Calculated properties

DD-r2SCANH run on LiI (P-3m1), -0.5% uniaxial strain along [1-100] finished: calculated smallest direct gap = 6.696 eV [experiment: unstrained LiI (Fm-3m): band gap = 5.9 eV]
PBEsol run on tetragonal ZrIr2Cu (P4/mmm) finished: DOS within ~0.2 eV of EF = 0.781 states/eV per atom, average electron speed at the Fermi level = 3.316 10⁵ m/s, Hill-averaged shear modulus GH = 109.5 GPa, Young's modulus (Voigt–Reuss–Hill average) = 285.4 GPa, elastic stiffness constant C11 = 357.0 GPa, elastic stiffness constant C12 = 172.0 GPa
CHGNet 0.3.0 (machine-learned potential) run on Cs2LiMoF6 (Fm-3m) (remark: without LO-TO splitting) finished: highest Γ-point phonon frequency = 495 cm-1
GFN1-xTB (tight binding) run on cubic BAs (F-43m), under 6 GPa finished: calculated smallest direct gap = 3.608 eV [experiment: BAs (F-43m) at ambient pressure: smallest direct gap = 4.12 eV (298 K, ellipsometry)]
OFR2 run on cubic CsVAs2 (Fd-3m) finished: DOS within ~0.2 eV of EF = 0.536 states/eV per atom
LDA run on rhombohedral MgTe (R3m) finished: V/N = 32.3 Å^3/atom [experiment: MgTe (P63mc): volume = 33.00 Å³/atom (diffraction)]
PET-OMAD-S (machine-learned potential) run on rhombohedral CGe2Si2 (R3m) finished: ΔHf = 0.35 eV atom⁻¹
PBEsol run on monoclinic Ge5SSe2Te2 (Cm) finished: lowest q = 0 optical phonon frequency ν_opt (minus sign if imaginary) = 46.94 cm-1
r2SCAN run on half-Heusler LiAlSi finished: V/N = 17.2 Å^3/atom [experiment: volume = 17.38 Å³/atom (diffraction)]
HSE06 run on monoclinic Ga3AlBi3As (Pm) (remark: without LO-TO splitting) finished: highest Γ-point phonon frequency = 319 cm-1
PBEsol run on orthorhombic AlBN2 (Pmc2_1) finished: V/N = 8.1 Å^3/atom
r2SCAN run on AuInAg2 (P4/mmm) finished: DOS within ~0.2 eV of EF = 0.258 states/eV per atom
MACE-MPA-0 (machine-learned potential) run on orthorhombic LuTaN2O (Fmm2) finished: ΔHf = -1.92 eV atom⁻¹
r2SCAN run on RuB2-type OsB2, under 6 GPa finished: DOS within ~0.2 eV of EF = 0.184 states/eV per atom, direction-averaged Drude plasma frequency = 4.676 eV, ρ × λ (directional average) = 15.42 10⁻¹⁶ Ω m²
SCAN run on L12 AuCu3 (Pm-3m) finished: DOS within ~0.2 eV of EF = 0.247 states/eV per atom, average electron speed at the Fermi level = 8.937 10⁵ m/s
M08-SO run on SrCuAgPbSSe3 (P1) finished: calculated band gap = 2.74 eV
HSE06 run on PtPd2Cd (P4/mmm) finished: Debye temperature (elastic) = 233.9 K
r2SCAN run on cubic ZrCuIn (F-43m) finished: mass density = 7.510 g/cm3, avg. NN distance rNN = 2.685 angstrom, a-axis lattice constant = 6.201 angstrom, Cu-site bond length averaged over the 8 nearest neighbours = 2.685 angstrom
PBEsol run on monoclinic MgCdZnO3 (Cm) finished: calculated band gap = 0.82 eV
LDA run on monoclinic Sn4PbGeSi2 (Cm) finished: DOS within ~0.2 eV of EF = 0.075 states/eV per atom
MACE-MPA-0+D3(BJ) (machine-learned potential) run on trigonal GaAlNP (P3m1) finished: Hill-averaged shear modulus GH = 40.94 GPa, Young's modulus (Voigt–Reuss–Hill average) = 107.1 GPa, elastic stiffness constant C11 = 141.3 GPa, elastic stiffness constant C12 = 66.36 GPa, elastic stiffness constant C13 = 57.73 GPa, elastic stiffness constant C33 = 197.6 GPa
PBEsol run on tetragonal SnTiGe2Te2 (P4mm), [001] axis strained by +2.4%, remaining dimensions unchanged finished: avg. NN distance rNN = 2.877 angstrom, shortest Sn–neighbor distance in the first coordination shell = 3.049 angstrom, longest Sn bond length in the first coordination shell = 3.131 angstrom
vdW-DF-cx run on cubic Ca6Ge2O (Fm-3m) finished: calculated band gap = 0.32 eV
LDA run on tetragonal Mn4Pd3Ni (P4/mmm) finished: DOS within ~0.2 eV of EF = 0.506 states/eV per atom, spin polarization near EF = -41.19 %, highest spin moment of any atom = 3.877 μ_B